Simulation summary

Compound & Space group & Case & Functional & Remark & Result & experiment \\
\hline
tetragonal MgTeO4 & I-4, #82 & - & HSE06 hybrid DFT & - & calculated lowest direct bandgap 5.068 eV & - \\
BaMgBiF & P4/nmm & - & HSE06 hybrid DFT & - & calculated lowest direct bandgap 1.527 eV & band gap = 0.9 eV (LaOAgS-type (1111) tetragonal, powder, diffuse reflectance) \\
orthorhombic AlGa5P4Sb2 & Pmm2, #25 & - & r²SCAN+SOC & - & calculated lowest direct bandgap 0.680 eV & - \\
trigonal PtTiZrS6 & P3m1, #156 & - & evGW0@r²SCAN & - & calculated lowest direct bandgap 1.583 eV & - \\
tetragonal ordered Sc0.25Ga0.25Al0.5N & P4mm, #99 & P = 6 GPa & M08-HX & - & calculated lowest direct bandgap 4.657 eV & - \\
rhombohedral NaScSe2 & R3m, #160 & at the lattice parameters of ScAgSe2 & HSE06 hybrid DFT & - & calculated lowest direct bandgap 3.207 eV & - \\
zinc-blende ZnS & - & +2% (110) biaxial strain, out-of-plane dimension fixed & GW (G0W0 from HSE06) & - & calculated lowest direct bandgap 3.644 eV & unstrained ZnS (sphalerite, F-43m): band gap = 3.54 eV (298 K) \\
PtSe & P42/mmc & - & revTPSS & doubtful: the gap is so narrow that the bands may be crossed or inverted & calculated lowest direct bandgap 0.139 eV & - \\
InTe & R-3m & -2.4% biaxial strain in the (0001) plane & DFT-LDA & - & calculated lowest direct bandgap 0.566 eV & unstrained InTe (tetragonal TlSe-type, I4/mcm): band gap = 0.4 eV (77 K, scanning tunnelling spectroscopy) \\
trigonal Sn2CaS3 & P-3m1, #164 & - & DFT-LDA & - & calculated lowest direct bandgap 0.236 eV & - \\
tetragonal ordered AlP0.5As0.5 & P-4m2, #115 & P = 4 GPa & HSE12s & - & calculated lowest direct bandgap 2.033 eV & - \\
orthorhombic ordered In0.75Al0.25As0.5Sb0.5 & Pmm2, #25 & - & SCAN0 & - & calculated lowest direct bandgap 1.298 eV & - \\
B2NAs & P-4m2 & -0.8% uniaxial strain along [001] & CAM-B3LYP & - & calculated lowest direct bandgap 3.855 eV & - \\
chalcopyrite cadmium germanium arsenide & - & under +1.2% shear between [001] and [110] & B1WC & - & calculated lowest direct bandgap 0.405 eV & unstrained CdGeAs2 (I-42d): band gap = 0.57 eV \\
tetragonal HfBa2S2Se2 & I4/mmm, #139 & +2.4% (001) biaxial strain & HSE06 hybrid DFT & - & calculated lowest direct bandgap 1.554 eV; total energy per atom referenced to zero strain 13.20 meV per atom; average in-plane stress (σ_xx + σ_yy)/2 (tensile > 0) 2.885 GPa & - \\
orthorhombic ordered Zn0.25Cd0.75Se0.25Te0.75 & Pmm2, #25 & - & DD-RSH-CAM & - & calculated lowest direct bandgap 1.773 eV & - \\